Simulation summary

tetragonal TmNi2B2C in I4/mmm; r2SCAN0; mean atomic volume 10.3 Å3/atom
HoFeO3 perovskite; LDA; mean atomic volume 9.7 Å3/atom; vs measured: volume 11.22 Å³/atom (diffraction)
IrSn2 in Fm-3m; revPBE+D3; heat of formation -0.27 eV/atom
orthorhombic La4Ni3O10 in Cmce; PBE; local spin moment on Ni 0.97 μ_B
rock-salt EuTe in Fm-3m; r2SCAN+rVV10; longitudinal wave velocity v_l 3.30 km/s; transverse acoustic velocity 1.99 km/s; Debye temperature θ_D 195 K; vs measured: Debye temperature 140 K (calorimetric, specific heat)
Ba3NiSb2O9 in P63mc; B3LYP; local spin moment on Ni 1.67 μ_B
cubic BeTe in F-43m; MS2; elastic stiffness constant C33 105 GPa; elastic stiffness constant C44 54.1 GPa; elastic stiffness constant C66 54.1 GPa
scheelite HfGeO4; rVV10; heat of formation -2.73 eV/atom
antifluorite Mg2Ge in Fm-3m; vdW-DF3-opt2; heat of formation -0.30 eV/atom; vs measured: formation enthalpy -103 kJ/mol (least negative of the published measurements)
monoclinic Ga2Se3; MS2; lattice parameter along the a axis 6.725 angstrom; length of lattice vector b 11.801 angstrom; cell parameter along the c axis 6.684 angstrom; lattice parameter β 108.66 degrees; vs measured: a = 6.66 Å (diffraction structure determination, on the paper's own axes)
AlB2-type TaB2 in P6/mmm; revPBE+D3; longitudinal wave velocity v_l 7.02 km/s; transverse acoustic velocity 4.20 km/s; Debye temperature θ_D 666 K; vs measured: Debye temperature 452 K (calorimetric, low temperature, acoustic modes only convention, low-temperature heat capacity)
cubic Mg2Sn; BEEF-vdW; mean atomic volume 26.9 Å3/atom; vs measured: volume 25.80 Å³/atom (diffraction)
lorandite (TlAsS2); r2SCANh; mean atomic volume 27.2 Å3/atom; vs measured: volume 25.73 Å³/atom (diffraction)
NaCl-type NaBr; PBEsol; TO(Γ) frequency 136 1/cm; vs measured: zone-centre TO phonon 134 cm⁻¹ (infrared reflectivity oscillator fit)
hexagonal RbSc(SeO3)2 in P63mc; vdW-DF2; lattice parameter along the a axis 5.760 angstrom; cell parameter along the c axis 12.260 angstrom; vs measured: a = 5.593, c = 12.233 Å (298 K, diffraction)
wurtzite BeO; HSE06+D3 (remark: without LO-TO splitting); top zone-centre optical mode 914 1/cm; vs measured: highest zone-centre phonon 1097 cm⁻¹ (bromellite, Raman)
L21 Ru2MnSi; r2SCAN; heat of formation -0.57 eV/atom
orthorhombic GdScO3; AM05; calculated direct gap E_g^dir 3.34 eV
monoclinic Tl2Hg3S4 in C2/c; r2SCAN-L; calculated energy gap 1.71 eV; vs measured: optical gap 2.05 eV (at an unstated temperature)
monoclinic BaSm2Ti4O12 in Pm; r2SCAN+D3 (remark: 4f levels left out); calculated direct gap E_g^dir 2.68 eV
KPb2Cl5 in P21/c; rev-vdW-DF2 (remark: it relaxed far from the starting structure); bulk modulus K 26 GPa
Tm2CdS4 in Fd-3m, on the r2SCAN structure; mTASK (remark: 4f levels left out); calculated energy gap 2.57 eV; vs measured: band gap 2.4 eV (spinel)
cubanite (CuFe2S3) in Pnma; BLYP; heat of formation -0.47 eV/atom
tetragonal KAg2PS4 in I-42m; HSE06+D3; calculated energy gap 2.30 eV; vs measured: optical gap 2.92 eV (at an unstated temperature, from a Tauc plot)